tetragonal Ag3 Cu1 Ga20 S32 (I-42m) / HSE06 / computed E$_{g}$ (with SOC): 2.25 eV / ρ: 3.82 g/cm³ / signed distance to the hull of all other phases (positive above): 8 meV per atom
orthorhombic Cd2 S3 Zn1 (Imm2) / r2SCAN+rVV10 / shear modulus: 21 GPa / Young's modulus: 57 GPa
tetragonal Cd2 Mg1 Se4 Zn1 (I-4), In at the Mg position (InMg) / a hydrogen-like model (on r2SCAN+rVV10's band mass) (remark: a hydrogen-like estimate) / donor CTL below the CB minimum: 0.03 eV / deepest defect energy level (above the VBM or below the CBM, whichever is closer): 0.03 eV
monoclinic Ba1 Na1 O7 Sc1 Si2 (P2$_{1}$/m) / HSE06 / computed E$_{gap}$: 6.4 eV
Sm2(SeO3)3 (P-1) / r2SCAN+D4 / average volume per atom: 15 Å³ per atom
monoclinic S5 Ta1 (P2$_{1}$/m) / rev-vdW-DF2 / barrier height for layer gliding: 4.44 meV/Å^2 / interlayer slip barrier (harder-to-shear interface if there are two): 4.44 meV/Å^2
orthorhombic Ca2 Cl1 O4 V1 (Pbcm) / r2SCAN / average volume per atom: 15 Å³ per atom [experiment: volume = 15.56 Å³/atom (diffraction)]
orthorhombic As1 Li2 Na1 O4 (Pmn2$_{1}$) / r2SCAN+rVV10 / splitting between the lowest and next conduction bands at the conduction band minimum: 2.16 eV / minimum splitting between the top two valence bands near the VBM: 0.00 eV / hole effective mass in the lightest direction: 3.73 m_0 / hole effective mass in the heaviest direction: 9.45 m_0 / magnitude of the exchange splitting of the valence band edge: 0.00 eV / splitting between the top two valence bands at the VBM: 0.16 eV
cubic Cu1 Ni2 Te4 (Fd-3m) / r2SCAN / computed E$_{gap}$: 0.0 eV
tetragonal As2 Ni1 O4 (P4$_{2}$/mbc) / r2SCAN+U / net magnetization: 0.0 μB per atom
orthorhombic Fe6 Ga6 Tb1 (Immm) / r2SCAN / shear modulus: 72 GPa / Young's modulus: 182 GPa
La3Sc5O12 (Ia-3d), Mn on Sc's site / r2SCAN, against HSE06's band edges / donor CTL below the CB minimum: 2.59 eV / acceptor CTL w.r.t. VBM: 3.00 eV / deepest defect energy level (above the VBM or below the CBM, whichever is closer): 2.59 eV
cubic BaTiO3 (Pm-3m), (211) surface / r2SCAN (remark: on (211), next to Ba, O and Ti) / kinetic barrier to dissociation of surface-bound H$_{2}$ with the r2SCAN meta-GGA: 0.70 eV / r2SCAN E$_{act}$ for surface dissociation of H$_{2}$ (gas-phase initial state): 0.62 eV / adsorption energy ΔE$_{ads}$ of H$_{2}$ dissociated into neighboring fragments, calculated with r2SCAN: 0.06 eV / r²SCAN transition state energy for dissociative chemisorption of H$_{2}$: 0.62 eV
NaCl-type ZrP / r2SCAN+rVV10 / average volume per atom: 18 Å³ per atom [experiment: volume = 18.30 Å³/atom (diffraction)]
tetragonal Ba1 O5 Pd1 Y2 (P4/mbm) / HSE06 / average volume per atom: 14 Å³ per atom [experiment: volume = 13.78 Å³/atom (diffraction)]
monoclinic Al1 Cd1 Cu1 Te3 (Cm) / r2SCAN+rVV10, with faces that a learned potential relaxed and DFT didn't / formation energy of a 5 nm nanoparticle from MLIP-relaxed slabs (no DFT relaxation): -0.305 eV/atom
orthorhombic Al1 Cu1 Ni1 (Cmcm) / r2SCAN / net magnetization: 0.0 μB per atom
hexagonal Cu3 Th1 (10-10) surface (P6$_{3}$/mmc) / the study of adsorption in HSE06 (starting from r2SCAN's structures) / hybrid-DFT (HSE06) adsorption energy for *H: -0.594 eV
tetragonal Pt5 Rh4 (301) surface (I4/mmm) / r2SCAN / DFT-r2SCAN OH adsorption energy: 0.18 eV / DFT-r2SCAN OOH adsorption energy: 3.26 eV / OH adsorption energy minus OOH adsorption energy with the r2SCAN meta-GGA functional: -3.088 eV
tetragonal Cd1 Te2 Zn1 (I-42d) / a search for surface states (r2SCAN) (remark: may differ on a face or cut of like energy) / computed extension of empty surface states into the gap from the conduction band edge: 0.00 eV / computed extension of filled surface states into the gap from the valence band edge: 0.00 eV / computed combined extension of occupied and unoccupied surface states into the gap: 0.00 eV
orthorhombic Ba1 Hf4 N6 (Cmcm) / HSE06 / computed direct band gap: 1.29 eV / ρ: 10.45 g/cm³ / signed distance to the hull of all other phases (positive above): 22 meV per atom
monoclinic Ba3 P4 Sn2 (P2$_{1}$/c) / the study of doping limits (r2SCAN+rVV10, against HSE06's band edges) / CBM energy minus n-type Fermi-level pinning energy: -0.35 eV / E$_{F}$ − E$_{V}$ at the p-type doping limit: -0.12 eV
Sc2ZrN (Immm), (001) surface / r2SCAN / work function φ: 3.3 eV
BiTiNbO6 (Pna21), (110) surface, against: TiO2 / r2SCAN+rVV10 (remark: about 0.7 eV more on a face of like energy) / IE (semilocal DFT): 5.80 eV / electron affinity χ from a semilocal functional: 3.06 eV
monoclinic Cl4 In1 Na1 (C2/m) / r2SCAN+rVV10 / average volume per atom: 25 Å³ per atom
ZrTa2N (P4/nmm), (001) surface / r2SCAN (remark: on (001), next to N and Zr) / kinetic barrier to dissociation of surface-bound H$_{2}$ with the r2SCAN meta-GGA: 0.65 eV / r2SCAN E$_{act}$ for surface dissociation of H$_{2}$ (gas-phase initial state): 0.443 eV / adsorption energy ΔE$_{ads}$ of H$_{2}$ dissociated into neighboring fragments, calculated with r2SCAN: 0.26 eV / r²SCAN transition state energy for dissociative chemisorption of H$_{2}$: 0.44 eV
orthorhombic Rh3 Si4 (011) surface (Pnma) / RPBE / H adsorption energy (RPBE): -0.44 eV / RPBE adsorption energy of CO: -0.842 eV / ΔE_H* − ΔE_CO* from RPBE: 0.40 eV
triclinic Cr8 Mg1 O48 Sc7 Te8 (P-1) / r2SCAN+U / average volume per atom: 11 Å³ per atom
hexagonal Ga1 N1 Ta2 (P6$_{3}$/mmc), dilute solid solution of oxygen / r2SCAN / solution energy of O on the N site: -2.80 eV / heat of solution of oxygen on the nitrogen sublattice at the solubility limit: 1.31 eV / volume change per O atom substituting for N: 0.2 Å³
Pt2CuIn (P4/mmm) / r2SCAN / charge-current spin polarization P$_{j}$ (majority spin positive): 0.00 % / lowest Drude plasma frequency in any crystal direction: 4.61 eV / maximum plasma frequency over all directions: 6.22 eV / ρλ product: 15.3 10⁻¹⁶ Ω m² / resistivity × electron MFP, best axis: 11.4 10⁻¹⁶ Ω m² / (ρλ)_max (worst axis): 18.4 10⁻¹⁶ Ω m²
α-W, dilute solid solution of thallium / r2SCAN / solution energy of Tl on the W site: 3.45 eV / heat of solution of thallium on the tungsten sublattice at the solubility limit: 3.45 eV / volume change per Tl atom substituting for W: 4.8 Å³ / Tl–vacancy binding energy for Tl on the W site: 1.10 eV
orthorhombic Bi1 Nd3 Te2 (Cmmm) / r2SCAN+rVV10 (remark: 4f moments left out) / net magnetization: 0.0 μB per atom